Calculated properties

Cu2Al3 (C2/m); r2SCAN meta-GGA; calculated bandgap energy: 0.00 eV
monoclinic BiSbSeTe2 (C2/m, monoclinic), 2D slab, N = 2 layers; HSE06 hybrid DFT; calculated bandgap energy: 0.68 eV
MgSiO3 (magnesium metasilicate), film, in (100) orientation,, ~12 Å thick, indexed on the ordered crystal's axes; HSEsol; calculated bandgap energy: 6.33 eV
orthorhombic Al4GaSb5 (Imm2, orthorhombic); HSE06@PBE; calculated bandgap energy: 1.49 eV; vs experiment: Al0.8Ga0.2Sb (alloy, F-43m): band gap = 1.49 eV (300 K, cast ingot, p-type 8.6e17 to 2.8e18 cm-3, optical)
ferroelectric lithium niobate; r2SCAN meta-GGA; calculated bandgap energy: 4.01 eV; vs experiment: band gap = 4.0 eV (approximate value)
monoclinic SnTiHf2O8 (Cm, monoclinic); DFT (PBE); calculated bandgap energy: 3.07 eV
hexagonal ZrHf3 (P-6m2, hexagonal), (11-20) facet, slab thickness = 9.6 Å; DFT (PBE); calculated bandgap energy: 0.00 eV
MoSeTe (Pmn21), sheet, 1 layer; rVV10 (remark: doubtful: the gap is so narrow that the bands may be crossed or inverted); calculated bandgap energy: 0.12 eV
orthorhombic Bi2CdO6 (Pmn21, orthorhombic); HSE03; calculated bandgap energy: 0.66 eV
orthorhombic Sb2Te3 (antimony telluride) (Pnma, orthorhombic), 2D slab, N = 2 layers; HSE06@PBE (remark: doubtful); calculated bandgap energy: 0.82 eV; vs experiment: Sb2Te3 (phase not stated): band gap = 0.3 eV (approximate value, p-type)
trigonal In3NP2 (P3m1, trigonal), (11-20) facet, slab thickness = 5.9 Å; r2SCAN meta-GGA; calculated bandgap energy: 0.77 eV
rhombohedral Cs2HF (R-3m, rhombohedral), (11-20) facet, slab thickness = 8.8 Å; HSE06@PBE; calculated bandgap energy: 3.12 eV
trigonal CaFCl (P3m1, trigonal); HSE06@PBE; calculated bandgap energy: 6.43 eV
monoclinic BiPTa2O4S4 (Cm, monoclinic), 2D slab, N = 2 layers; HSE06 hybrid DFT; calculated bandgap energy: 2.83 eV
orthorhombic RuSeTe (Pmn21, orthorhombic), (100) facet, slab thickness = 3.9 Å; RPBE; calculated bandgap energy: 0.00 eV
tetragonal VTiCN (P4/mmm, tetragonal), (110) facet, slab thickness = 4.1 Å; r2SCAN meta-GGA; calculated bandgap energy: 0.00 eV
monoclinic MoWSe2Te2 (Pm, monoclinic); HSE06 hybrid DFT; calculated bandgap energy: 1.28 eV
In3PAs2 (P3m1), (11-20) surface, 8.6 Å film; AM05; calculated bandgap energy: 1.05 eV; vs experiment: bulk In3PAs2 (alloy, F-43m): band gap = 0.7 eV (0 K, transmission edge and photoluminescence)
trigonal ZnHgMgTe3 (P3m1, trigonal), (11-20) facet, slab thickness = 9.0 Å; PBE+D3(BJ); calculated bandgap energy: 1.53 eV
chalcopyrite copper indium telluride, (110) facet, slab thickness = 6.5 Å; HSE06 hybrid DFT; calculated bandgap energy: 0.91 eV; vs experiment: bulk CuInTe2 (I-42d): band gap = 1.06 eV
monoclinic BaSeS (Cc, monoclinic), (010) facet, slab thickness = 4.9 Å; HSE06@PBE; calculated bandgap energy: 2.77 eV
rock-salt lead telluride; HSE06@PBE; calculated bandgap energy: 1.11 eV; vs experiment: band gap = 0.32 eV (298 K)
tetragonal BiPb (P4/mmm, tetragonal); r2SCAN meta-GGA; calculated bandgap energy: 0.00 eV
B19 PdTi (Pmma, orthorhombic), (110) facet, slab thickness = 9.6 Å; r2SCAN meta-GGA; calculated bandgap energy: 0.00 eV